| crystal | symmetry | case | lab value | theory | remark | volume [Å³ per atom] |
|---|---|---|---|---|---|---|
| Mn$_3$Ga | No. 194 | P = 2 GPa | - | PET-OMat-S (machine-learned potential) | not the ground state | 11.8 |
| Y$_5$O$_7$ | No. 12 | - | - | DFT-r2SCAN | - | 13.7 |
| Nb$_2$RhCo$_3$ | No. 166 | - | - | DFT-r2SCAN | - | 13.2 |
| NiCd$_6$ | No. 166 | - | - | DFT-r2SCAN | - | 19.3 |
| AlSiSb | No. 156 | -3% (11-20) biaxial strain | - | DFT-PBEsol | - | 25.2 |
| Ti$_6$CoCu | No. 139 | - | - | DFT-HSE06 | - | 15.2 |
| Hf$_2$S$_3$Te | No. 12 | -1% uniaxial deformation along [010] | - | rev-vdW-DF2 | - | 24.0 |
| Mg$_4$ZnTe$_5$ | No. 166 | - | - | vdW-DF | - | 27.8 |
| GaAlPAs | P3m1 | - | - | PET-MAD-S 1.6 (machine-learned potential) | - | 21.6 |
| TiP-type HfAs | No. 194 | +3% (0001) biaxial strain | - | DFT-PBEsol | - | 19.9 |
| V$_7$Co | No. 229 | - | - | DFT-r2SCAN | - | 12.7 |
| Mg$_2$Cd$_2$HgTe$_5$ | No. 8 | - | - | DFT-r2SCAN | - | 34.7 |
| Fe4NiGa2 | R-3m | -0.75% biaxial strain in the (0001) plane | - | DFT-PBEsol | - | 11.5 |
| Ge$_3$Si$_3$C$_2$ | No. 6 | +1% (001) biaxial strain | - | DFT-r2SCAN | - | 16.4 |
| Al2Ti2O7 | C2/m | - | - | DFT-r2SCAN | doubtful | 11.4 |
| Mg$_2$ZnHgTe$_4$ | No. 38 | - | - | DFT-PBEsol | - | 32.2 |
| LaAg$_4$Al$_2$ | No. 139 | - | - | DFT-r2SCAN | - | 19.3 |
| Pt2Ge3Se5 | R-3m | at 6 GPa | - | MACE-MPA-0 (machine-learned potential) | - | 19.5 |
| KTlCl$_4$ | No. 88 | +3% (100) biaxial strain | unstrained KTlCl4 (I41/a): volume = 30.33 Å³/atom (diffraction) | PET-MAD-S 1.6 (machine-learned potential) | - | 31.6 |
| PF$_3$ | No. 40 | - | - | HSE06+D3 | doubtful: two programs disagree under rev-vdW-DF2 | 18.2 |
| Sn$_3$Mg$_2$Se$_2$Te$_3$ | No. 71 | - | - | DFT-HSE06 | - | 27.9 |
| Ba$_2$HgMoO$_6$ | No. 87 | - | - | CHGNet 0.3.0+D3(BJ) (machine-learned potential) | - | 15.4 |
| KAlTe$_2$ | No. 84 | - | - | DFT-PBEsol | - | 46.6 |
| HfMnRhFe | P-42m | - | - | SevenNet-l3i5 (machine-learned potential) | - | 14.7 |